At the GGA-PBEsol level, Ca₄MgCdP₂As₂ (Cm) ((001) plane strained biaxially by +1%) shows a volume of 24.2 Å^3/atom.

At the LDA level, ordered GaTe₀.₅S₀.₅ (P3m1) (ordered, space group P3m1, 17% unlike pairs) shows a volume of 24.7 Å^3/atom.

According to AM05, BaLa₂PdO₅ (P4/mbm) has a volume of 15.3 Å^3/atom.

According to r²SCAN, Nb₂RuCu₃ (P6₃/mmc) has a volume of 14.0 Å^3/atom.

At the GGA-PBEsol level, Cs2ScI5 (P4/mmm) (+1.5% uniaxial strain along [001]) shows a volume of 48.2 Å^3/atom.

At the r²SCAN level, NiV₂Si₂ (P4/mbm) shows a volume of 12.4 Å^3/atom.

Measurements on Na2UBr6 (P-3m1) find a volume of 33.07 Å³/atom (diffraction). According to GGA-PBEsol, Na₂UBr₆ (Fm-3m) has a volume of 33.2 Å^3/atom.

According to rev-vdW-DF2, Mo₃Se₂Te₄ (P3m1) has a volume of 24.4 Å^3/atom.

According to r2SCAN+SOC, HfMn₂As₂ (I4/mmm) ((110) plane strained biaxially by +1%) has a volume of 14.9 Å^3/atom.

At the r²SCAN level, InSc4N5 (I4/m) (+1.5% biaxial strain in the (001) plane) shows a volume of 12.0 Å^3/atom.

In experiments on unstrained C13H11Br2N2Sb (Cm), the volume is 12.23 Å³/atom (120 K, diffraction). At the HSE level, C₁₃H₁₁Br₂N₂Sb (Cm) ((001) plane strained biaxially by -0.8%) shows a volume of 14.7 Å^3/atom.

At the HSE level, CaAu₅Si₂ (Immm) (uniaxial [010] strain of -1%) shows a volume of 19.1 Å^3/atom.

According to r²SCAN, La8Sb3As2S3 (C2/m) (-1% uniaxial strain along [001]) has a volume of 30.3 Å^3/atom.

According to PET-OMat-S+D3(BJ) (machine-learned potential), YSeCl (Pmmn) has a volume of 28.2 Å^3/atom.

At the GGA-PBEsol level, FePdS₂ (P-6m2) (at 8 GPa) shows a volume of 13.8 Å^3/atom.

At the r²SCAN level, Mg₂AgAu₃Zn₁₀ (Cm) shows a volume of 16.0 Å^3/atom.

At the GGA-PBEsol level, FeRh2S4 (P-1) (-1% uniaxial strain along [001]) shows a volume of 14.5 Å^3/atom.

At the GGA-PBEsol level, La₄RhAg₂In (R-3m) ((0001) plane strained biaxially by +1%) shows a volume of 26.1 Å^3/atom.

At the r²SCAN level, SrPd2In (Pmma) (+2% biaxial strain in the (001) plane) shows a volume of 23.4 Å^3/atom.

According to r²SCAN, La4CuO7 (C2/m) (at 20 GPa) has a volume of 13.4 Å^3/atom.

According to SCAN+rVV10, PbGe₂Si₅ (Pmm2) has a volume of 22.4 Å^3/atom.

According to HSE, MgHfPd₂ (Fm-3m) has a volume of 17.1 Å^3/atom.

According to optPBE-vdW, SiH₄ (I-43m) ((111) plane strained biaxially by -2.4%) has a volume of 13.5 Å^3/atom.

At the GGA-PBEsol level, In3GaAl3P7 (R3m) shows a volume of 22.4 Å^3/atom.

At the BEEF-vdW level, CoZn6Pd (P4/mmm) (at 5 GPa) shows a volume of 13.5 Å^3/atom.

At the r2SCAN+D3(BJ) level, SiGeSb₂Se₆ (R3) shows a volume of 26.5 Å^3/atom.

According to HSE, MgCd₃Zn₂Te₆ (P3m1) has a volume of 32.9 Å^3/atom.

At the EAM (force field) level, Fe4Pd3Pt2 (Imm2) shows a volume of 13.2 Å^3/atom.

Measurements on V (Im-3m) find a volume of 13.89 Å³/atom (diffraction). According to MEAM (force field), bcc V has a volume of 13.5 Å^3/atom.

According to HSE, In₂Te (Cmcm) has a volume of 31.0 Å^3/atom.

Experiment gives C34H44 (P-1) at ambient pressure a volume of 8.63 Å³/atom (223 K, diffraction). At the r2SCAN+rVV10 level, C34H44 (P-1) (at 4.5 GPa) shows a volume of 6.6 Å^3/atom.

At the GGA-PBEsol level, Ir₃Ru₄ (Imm2) shows a volume of 13.6 Å^3/atom.